HSE06 predicts that Sn2Ca4S3O5 in Pm ((001) in-plane biaxial strain of -1%) has a mean atomic volume of 17.2 Å³ per atom.

r2SCAN+D3(BJ) gives MoW3Te8 in Pm a lattice parameter a of 6.281 Å, a lattice constant b of 3.496 Å, a unit cell dimension c of 14.23 Å, a mass per unit volume of 8.866 g/cm3 and an average nearest-neighbor distance of 2.739 Å.

r2SCAN predicts that Al3Ti2Hf2 in P6/mmm has a calculated electronic band gap of 0.00 eV.

r2SCAN predicts that In2B6N5P3 in P3m1 has an electronic DOS in a window of about ±0.4 eV centered on the Fermi energy of 0.054 states/eV per atom.

r2SCAN gives InFeLa3S7 in P6_3 (remark: not the ground state; doubtful: the run may have ended in a false, metastable or unconverged electronic or spin state) a mean atomic volume of 23.8 Å³ per atom. In the lab, it shows a volume of 23.27 Å³/atom (173 K, diffraction).

HSE06 gives HoNaRbKF6 in F-43m a magnetic moment per atom of 0.40 μ_B/atom.

r2SCAN gives AuMo4GeC2 in P-6m2 (-1.6% axial strain in the [11-20] direction) a mean atomic volume of 13.5 Å³ per atom.

HSE06 predicts that Lu2Si2O7 in C2/m (+1.12% shear strain between [001] and [010]) has an effective mass of electrons of 0.47 m₀.